Q: What does DFT (r2SCAN) give for CuHfInS₃ [P2₁/m, No. 11]?
A: The elastic constant (C11) is 41.6 GPa, the elastic constant (C12) is 17.7 GPa, the elastic constant (C13) is 36.0 GPa, the elastic constant (C22) is 113 GPa, the elastic constant (C23) is 28.9 GPa and the elastic constant (C33) is 82.9 GPa.

Task: estimate the DFT (r2SCAN) result for RhUS3 [Pnma].
Answer: bulk over shear modulus 2.37, longitudinal sound speed 4.58 km/s, transverse sound speed 2.38 km/s, mean sound speed 2.66 km/s, Debye temperature 299 K and minimum lattice thermal conductivity 0.74 W/(m K)

Task: estimate the DFT (r2SCAN) result for As₄Cs₆O₂₈U₅ [P1̄, No. 2].
Answer: electrons per atom (filled shells, As 4s) 0.5, band centre from the valence band top (filled shells, As 4s) -8.05 eV, electrons per atom (filled shells, As 4p) 1.2, band centre from the valence band top (filled shells, As 4p) -4.40 eV, electrons per atom (filled shells, O 2p) 4.7 and band centre from the valence band top (filled shells, O 2p) -2.17 eV

Task: estimate the DFT (r2SCAN) result for La₃Ni₈Zn [R3m, No. 160].
Answer: states at the Fermi level 0.52 per eV per atom

Q: What does DFT (r2SCAN) give for Pd₂Pt₂Y₇ [Imm2, No. 44]?
A: The mean Bader charge (Y) is 1.44 e, the mean Bader charge (Pd) is -2.24 e and the mean Bader charge (Pt) is -2.81 e.

Q: What does r²SCAN+rVV10 give for Cr₂RhTe₆ [P3̄1m, No. 162]?
A: The states at the Fermi level per eV per atom of its element (Cr 3d) is 0.31, the states at the Fermi level per eV per atom of its element (Rh 4d) is 0.54, the states at the Fermi level per eV per atom of its element (Te 5s) is 0.011 and the states at the Fermi level per eV per atom of its element (Te 5p) is 0.50.

Q: What does DFT (r2SCAN) give for InO₂Sn [R3̄m, No. 166]?
A: The absorption of a small sphere in water (400 to 700 nm) is 48 μm²/μm³ and the absorption of a small sphere in water (700 to 1350 nm) is 1.5 μm²/μm³.

Q: What does r²SCAN+rVV10 give for Be₂Cs₂HgI₆ [P1̄, No. 2]?
A: The formation energy is -0.98 eV per atom.

Task: estimate the DFT (r2SCAN) result for HfMg₂Zr [P4mm, No. 99].
Answer: volume 22.8 Å³ per atom

Q: What does r²SCAN+rVV10 give for At₄CaLi₂ [C2/m, No. 12]?
A: The formation energy is -1.31 eV per atom.

Task: estimate the DFT (r2SCAN) result for InLa₂Zn₂ [P4/mbm, No. 127].
Answer: nearest neighbours (Zn–Zn) 2.55 Å, nearest neighbours (Zn–In) 2.90 Å and nearest neighbours (La–Zn) 3.17 Å

Task: estimate the DFT (r2SCAN) result for Ni₁₆Y₇ [I4̄2m, No. 121].
Answer: states at the Fermi level per eV per atom of its element (Y 4d) 0.42 and states at the Fermi level per eV per atom of its element (Ni 3d) 0.79

Q: What does r²SCAN+rVV10 give for Ho₂Rb₃S₆Y [C2/m, No. 12] (remark: 4f levels left out)?
A: The energy above hull is 0.0 meV/atom and the density is 4.50 g/cm³.

Q: What does DFT (r2SCAN) give for AsO₇P₂ [P1, No. 1]?
A: The electrons per atom (filled shells, O 2p) is 4.9 and the band centre from the valence band top (filled shells, O 2p) is -3.94 eV.

Task: estimate the DFT (r2SCAN) result for BiCaPd₂ [Fm3̄m, No. 225].
Answer: elastic constant (C11) 104 GPa, elastic constant (C12) 74.9 GPa and elastic constant (C44) 32.0 GPa

Task: estimate the DFT (r2SCAN) result for H₆RaSi [R3̄m, No. 166].
Answer: hole mass (in the ab plane) 0.93 m_e and hole mass (along c) 0.98 m_e

Q: What does r²SCAN+U+rVV10 give for AlCl₆Mn [C2, No. 5]?
A: The hole mass (at 11° from [101]) is 1.5 m_e, the hole mass (along b) is 2.5 m_e and the hole mass (at 12° from [10−1]) is 39 m_e.

Q: What does DFT (r2SCAN) give for Ca₂Cu₄Ga₃Sn [P4̄m2, No. 115]?
A: The interband ε2 (3 eV) is 5.7 and the interband ε2 (5 eV) is 6.4.

Q: What does DFT (r2SCAN) give for Ge₂LaNi₂Y [P3̄m1, No. 164]?
A: The mean Bader charge (La) is 1.51 e, the mean Bader charge (Y) is 1.75 e, the mean Bader charge (Ni) is -0.66 e and the mean Bader charge (Ge) is -0.97 e.

Q: What does r²SCAN+rVV10 give for the 121Sb nuclear gamma resonance (NGR) spectrum of AgSbSe₄Sn₂ [P2/m, No. 10]?
A: The isomer shift against InSb (Sb) is -6.64 mm/s, the quadrupole coupling (Sb) is 1.24 mm/s, the field gradient Vzz (Sb) is -2.84 ×10²¹ V/m² and the field gradient's asymmetry (Sb) is 0.67.

Q: What does DFT (r2SCAN) give for AgZn [I4₁/amd, No. 141] (remark: metallic, and in good metals electrons carry most of the heat)?
A: The bulk over shear modulus is 4.45, the longitudinal sound speed is 3.85 km/s, the transverse sound speed is 1.60 km/s, the mean sound speed is 1.81 km/s, the Debye temperature is 216 K and the minimum lattice thermal conductivity is 0.63 W/(m K).
In experiments on AgZn (Pm-3m), the Debye temperature is 217 K (from the low-temperature heat capacity, on a polycrystal).

Q: What does DFT (r2SCAN) give for As₂GeNi₇Sn₂ [I4/mmm, No. 139]?
A: The electrons per atom (filled shells, Ge 4s) is 1.5, the band centre from the Fermi level (filled shells, Ge 4s) is -10.05 eV, the electrons per atom (filled shells, Ge 4p) is 3.1, the band centre from the Fermi level (filled shells, Ge 4p) is -4.95 eV, the electrons per atom (filled shells, As 4s) is 1.7 and the band centre from the Fermi level (filled shells, As 4s) is -11.56 eV.

Q: What does r²SCAN+rVV10 give for Cl₃SU [Imma, No. 74]?
A: The formation energy is -1.79 eV per atom.

Task: estimate the r²SCAN+U shifted to the HSE06 gap result for Cs₃FeO₃ [P2₁/c, No. 14].
Answer: refractive index at long wavelengths 1.84, electronic permittivity 3.40, refractive index at 589 nm 1.90, birefringence at long wavelengths 0.071, birefringence at 589 nm 0.086 and Abbe number 22

Task: estimate the DFT (r2SCAN) result for As₂HfSc [I4₁/amd, No. 141].
Answer: electrons per atom (filled shells, Sc 3d) 1.9, band centre from the Fermi level (filled shells, Sc 3d) -3.20 eV, electrons per atom (filled shells, Hf 5d) 3.0, electrons per atom (filled shells, As 4s) 1.5, band centre from the Fermi level (filled shells, As 4s) -11.86 eV and electrons per atom (filled shells, As 4p) 3.9

Task: estimate the DFT (r2SCAN) result for Cu₂GaSr₂ [Immm, No. 71].
Answer: unscreened plasma energy of free electrons 4.01 eV, least unscreened plasma energy over polarisations 2.20 eV, lowest plasmon 3.08 eV, width of clear window above plasmon 0.00 eV, plasmonic quality −ε1/ε2 at 633 nm 0.66 and sunlight absorbed by an opaque piece 37 %

Q: What does DFT (r2SCAN) give for Cd₂H₂O₆S [P2₁/c, No. 14]?
A: The electron mass (at 15° from the normal to the ab plane) is 0.42 m_e, the electron mass (at 15° from a) is 0.44 m_e and the electron mass (along b) is 0.45 m_e.

Task: estimate the r²SCAN+U+rVV10 result for InCrBr3 [P21/c].
Answer: bulk modulus 19 GPa

Task: estimate the r²SCAN+rVV10 result for Ag₂Br₆Sb [Pnnm, No. 58].
Answer: interband ε2 (3 eV) 1.2 and interband ε2 (5 eV) 4.7

Q: What does r²SCAN+rVV10 give for Mn₂NbSe₆ [C2/m, No. 12]?
A: The resistivity times mean free path along worst axis is 108 ×10⁻¹⁶ Ω m² and the spin polarisation of current is 37 %.

Task: estimate the DFT (r2SCAN) result for Pt₇Si₂Y [I4/mmm, No. 139].
Answer: plasma frequency 4.39 eV, rms Fermi velocity 6.70 ×10⁵ m/s, resistivity times mean free path 18.4 ×10⁻¹⁶ Ω m², lowest plasma frequency 3.81 eV, highest plasma frequency 4.65 eV and resistivity times mean free path along best axis 16.6 ×10⁻¹⁶ Ω m²

Task: estimate the DFT (r2SCAN) result for GePdSc₂ [Fm3̄m, No. 225].
Answer: nearest neighbours (Sc–Ge) 2.87 Å and nearest neighbours (Sc–Pd) 2.87 Å